DFT results

Compound  Symmetry  Method  Remark  Calculated bandgap energy [eV]  experimental value
zinc hexathiohypodiphosphate  C2/m, No. 12  DFT-HSE06  -  3.15  optical gap = 3.4 eV
BiMg<sub>2</sub>Na<sub>3</sub>O<sub>6</sub>  C2/m, No. 12  DD-r2SCANH with spin-orbit coupling  -  4.97  -
AlNaSe<sub>2</sub>  I-42d, No. 122  DFT-HSE06  -  3.69  -
CsF<sub>6</sub>HfTl  P3m1, No. 156  DFT-HSE06  -  7.23  -
CaF<sub>6</sub>Hf  P-31c, No. 163  DFT-HSE06  -  9.49  -
FeO<sub>6</sub>RuSr<sub>2</sub>  C2/m, No. 12  DFT-r2SCAN  -  1.01  -
sodium aurate  C2/m, No. 12  DD-r2SCANH with spin-orbit coupling  -  3.79  -
GaH<sub>3</sub>Na  C2/m, No. 12  DFT-HSE06  -  3.84  -
CuMnO<sub>6</sub>Te  C2, No. 5  DFT-r2SCAN  -  0.70  -
AlAs<sub>2</sub>LiNa<sub>2</sub>  Ibam, No. 72  r2SCAN+rVV10  -  1.80  -
chromium germanium tritelluride  R-3, No. 148  DFT-HSE06  -  0.83  band gap = 0.6 eV (indirect, approximate)
terbium orthoniobate  Cmcm, No. 63  DFT-HSE06  4f levels left out  5.95  -
calcium difluoride  Fm-3m, No. 225  DD-r2SCANH  -  12.69  band gap = 12.6 eV
CaNaSb  P-62m, No. 189  DFT-HSE06  -  1.49  -
sodium tetraselenoantimonate  P-43m, No. 215  DFT-HSE06  -  1.91  -
HgIn2Te4  I-42m  DFT-HSE06  -  1.20  band gap = 0.9 eV (defect stannite, single crystal, 300 K, direct, E perpendicular to c, electroreflectance)
Lu<sub>2</sub>MgO<sub>6</sub>Ti  Cm, No. 8  r2SCANh  -  3.15  -
titanium trisulphide  P2<sub>1</sub>/m, No. 11  DFT-HSE06  -  1.04  optical gap = 1.07 eV (at an unstated temperature, from the photocurrent's spectrum, on interconnected ribbons)
Cr<sub>2</sub>HfMgN<sub>4</sub>  P2/m, No. 10  DFT-HSE06  -  2.31  -
Os2TiSi  Fm-3m  DFT-PBE  -  0.00  -
cesium fluoborate  Pnma, No. 62  DFT-HSE06  -  10.05  -
scandium(III) fluoride  Pm-3m, No. 221  PBE0  -  9.58  -
barium chlorofluoride  P2<sub>1</sub>3, No. 198  r2SCAN0  -  8.31  -
niobium(V) bromide  C2/m, No. 12  DFT-HSE06  -  2.32  NbBr5 (phase not stated): band gap = 2.0 eV